DFT results

CuMg30GaV16O72 (P3) | HSE06 | calculated band gap: 2.1 eV
CuAlMo₂O₈ (P1̄, triclinic) | HSE06 | calculated band gap: 3.6 eV
MgZn₂Be₂Te₅ (P4̄m2, tetragonal) | SCAN | calculated band gap: 1.9 eV
YHfTaO6 (P21/c) | HSE06 | calculated band gap: 6.0 eV
orthorhombic CsPbCl3 (Pnma) | r²SCAN+rVV10 | calculated band gap: 2.7 eV
Al₉O₁₄ (C2/m, monoclinic) | HSE06 | calculated band gap: 0.0 eV
Ca₄SbSe₃ (Immm, orthorhombic) | HSE06 | calculated band gap: 0.8 eV
NdTaO₄ (Pbca, orthorhombic) | r2SCAN (remark: 4f levels left out) | calculated band gap: 4.9 eV
HgPdF₆ (R3̄, rhombohedral) | HSE06 | calculated band gap: 3.7 eV
Hf₃Zn₂C₂ (R3̄m, rhombohedral) | r2SCAN | calculated band gap: 0.0 eV
LiHg₂InTe₄ (I4̄2m, tetragonal) | HSE06 | calculated band gap: 1.2 eV
GaAs3O6 (P31c) | HSE06 | calculated band gap: 5.0 eV
La₂Te₂S (R3̄m, rhombohedral) | HSE06+D3 | calculated band gap: 1.3 eV
CsRbBa2Hf2Ta2O12 (Pmma) | HSE06 | calculated band gap: 2.9 eV
Ag₃Sn₅P₆ (I4̄3m, cubic) | DD-RSH-CAM with spin-orbit coupling | calculated band gap: 0.9 eV
MgNi₇Ge₄O₁₆ (R3̄m, rhombohedral) | HSE06 | calculated band gap: 4.0 eV
Ge₄TeSe₃ (Pmn2₁, orthorhombic) | HSE06 | calculated band gap: 0.9 eV
Ba₄BiSe₃ (Pm3̄m, cubic) | r²SCAN+rVV10 | calculated band gap: 0.0 eV
Sc₄SiS₂ (Cmcm, orthorhombic) | HSE06 | calculated band gap: 0.0 eV
CdZr3Se3S4 (R-3) | HSE06 | calculated band gap: 1.8 eV
CrVO4-type InVO₄ | an optimally tuned hybrid with spin-orbit coupling | calculated band gap: 5.3 eV
Ca₇PtGa₁₆Se₁₆S₁₆ (P2, monoclinic) | r²SCANh | calculated band gap: 2.6 eV
RhGe (Pnma, orthorhombic) | revTPSS | calculated band gap: 0.0 eV; vs experiment: band gap 0 eV (B31 (MnP type), a metal, no gap)
chalcopyrite AgInS₂ | DD-r²SCANH with spin-orbit coupling | calculated band gap: 1.7 eV; vs experiment: band gap 1.9 eV (chalcopyrite, direct, at unspecified low temperature, electroreflectance)
KV₂Mo₂O₈(AsO₄) (P1, triclinic) | HSE06 | calculated band gap: 2.7 eV
TiTeO₅ (P2₁/c, monoclinic) | r2SCAN | calculated band gap: 2.5 eV
beta-TeO₃ | DD-r²SCANH with spin-orbit coupling | calculated band gap: 3.7 eV; vs experiment: optical gap 3.1 eV (at an unstated temperature, by diffuse reflectance)
NaLiBe₃O₄ (C2/m, monoclinic) | DD-RSH-CAM | calculated band gap: 9.3 eV
Ta₃Co₃GaSiAs (P2₁2₁2₁, orthorhombic) | HSE06 | calculated band gap: 0.0 eV
Li2CaGeO4 (I-42m) | r2SCAN | calculated band gap: 5.1 eV
NaNb8C6As4 (P2/m) | r2SCAN | calculated band gap: 0.0 eV
TaVCo (Amm2, orthorhombic) | r2SCAN | calculated band gap: 0.0 eV